stannite Cu2CdSnSe4 in I-42m by PBE+D3(BJ) (remark: without LO-TO splitting) -> highest zone-center phonon frequency 220 cm⁻¹
AgLiCl2 in R-3m by DFT (PBEsol) (remark: without LO-TO splitting) -> highest zone-center phonon frequency 275 cm⁻¹
Na4BaS2Cl2 in P4/mmm by DFT (PBEsol) (remark: without LO-TO splitting) -> highest zone-center phonon frequency 321 cm⁻¹
wurtzite InN in P63mc, +3% uniaxial strain along [0001] by PET-OMat-S (machine-learned potential) (remark: without LO-TO splitting) -> highest zone-center phonon frequency 520 cm⁻¹ [experimental value: InN (F-43m): highest zone-centre phonon 457 cm⁻¹ (film, Raman scattering)]
CdZnHg₂Te₄ in P4̄2m, uniaxial strain ∥ [001]: +1% by DFT-LDA (remark: without LO-TO splitting) -> highest zone-center phonon frequency 172 cm⁻¹
ZrSn₃S₈ in R3̄m by PET-OMat-S (machine-learned potential) (remark: without LO-TO splitting) -> highest zone-center phonon frequency 311 cm⁻¹
LaBiScAlO₆ in I4̄ by SevenNet-l3i5 (machine-learned potential) (remark: without LO-TO splitting) -> highest zone-center phonon frequency 704 cm⁻¹
Ag₂GaAlS₄ in I4̄, (001) in-plane biaxial strain of +2.4% by PET-OMAD-S (machine-learned potential) (remark: without LO-TO splitting) -> highest zone-center phonon frequency 420 cm⁻¹
Co₄GaBi in P6̄m2 by SevenNet-0 (machine-learned potential) (remark: without LO-TO splitting) -> highest zone-center phonon frequency 209 cm⁻¹
KCaCO3F in P-6m2 by DFT (PBE) (remark: without LO-TO splitting) -> highest zone-center phonon frequency 1430 cm⁻¹
NbReS₄, sheet, +1.2% equibiaxial in-plane strain by DFT (PBEsol) (remark: without LO-TO splitting) -> highest zone-center phonon frequency 446 cm⁻¹
WS₂, sheet, +1% equibiaxial in-plane strain by DFT (PBE) (remark: without LO-TO splitting) -> highest zone-center phonon frequency 416 cm⁻¹
MgCdZnO3 in P3m1, +0.75% uniaxial strain along [1-100] by CHGNet 0.3.0 (machine-learned potential) (remark: without LO-TO splitting) -> highest zone-center phonon frequency 519 cm⁻¹
zincblende CdSe, biaxially strained by +2% in the (001) plane, cell otherwise fixed by MACE-MPA-0 (machine-learned potential) (remark: without LO-TO splitting) -> highest zone-center phonon frequency 137 cm⁻¹ [experimental value: unstrained CdSe (zincblende, F-43m): zone-centre TO phonon 169 cm⁻¹ (300 K)]
Co₂PtNi in P4/mmm by RPBE (remark: without LO-TO splitting) -> highest zone-center phonon frequency 245 cm⁻¹
Li2SbNbO6 in R-3 by CHGNet 0.3.0 (machine-learned potential) (remark: without LO-TO splitting) -> highest zone-center phonon frequency 808 cm⁻¹
ZnO in F4̄3m, (111) in-plane biaxial strain of +3% by rigid-ion Morse (force field) (remark: without LO-TO splitting) -> highest zone-center phonon frequency 436 cm⁻¹ [experimental value: ZnO (P63mc): highest zone-centre phonon 552 cm⁻¹ (the silent B1 mode, at 10 K, by inelastic neutron scattering, on a single crystal)]
AgZn in Pm3̄m, at the lattice parameters of HfZn by optB88-vdW (remark: without LO-TO splitting) -> highest zone-center phonon frequency 106 cm⁻¹
Sn2GeSi4 in R3m by SevenNet-0 (machine-learned potential) (remark: without LO-TO splitting) -> highest zone-center phonon frequency 445 cm⁻¹
Zn6SeS2Te3 in P31m, +0.8% biaxial strain in the (0001) plane by Stillinger-Weber (force field) (remark: without LO-TO splitting) -> highest zone-center phonon frequency 407 cm⁻¹
cubic InP in F4̄3m by GFN1-xTB (tight binding) (remark: without LO-TO splitting) -> highest zone-center phonon frequency 333 cm⁻¹ [experimental value: highest zone-centre phonon 306.9 cm⁻¹ (zinc blende (B3), confocal micro-Raman)]
AgAl₃ in P4/mmm, at the lattice parameters of CoAl₃ by EAM (force field) (remark: without LO-TO splitting) -> highest zone-center phonon frequency 327 cm⁻¹
orthorhombic GeS, (100) in-plane biaxial strain of +2.4% by DFT-LDA (remark: without LO-TO splitting) -> highest zone-center phonon frequency 313 cm⁻¹
B20 CoSi in P2₁3, at the lattice parameters of CoGe by PET-OMat-S (machine-learned potential) (remark: without LO-TO splitting) -> highest zone-center phonon frequency 363 cm⁻¹ [experimental value: unstrained CoSi (B20 cubic, P213): highest zone-centre phonon 423.4 cm⁻¹ (single crystal, 40 K, inelastic neutron scattering)]